First-principles data

| compound | space group | system | theory | remark | highest zone-center phonon frequency [cm-1] | experiment |
|---|---|---|---|---|---|---|
| ZnSnSb2 | I-42d | at 2 GPa | r²SCAN | without LO-TO splitting | 214 | - |
| CaZn2Pb2 | P4/nmm | - | PET-OMAD-S (machine-learned potential) | without LO-TO splitting | 190 | - |
| thortveitite-type Mg2As2O7 | - | -3% (010) biaxial strain | PET-OMat-S (machine-learned potential) | without LO-TO splitting | 976 | unstrained Mg2As2O7 (C2/m): highest zone-centre phonon = 1006 cm⁻¹ (powder, highest infrared absorption maximum) |
| Sr2ZrTaO6 | P4/mmm | - | SevenNet-0 (machine-learned potential) | without LO-TO splitting | 644 | - |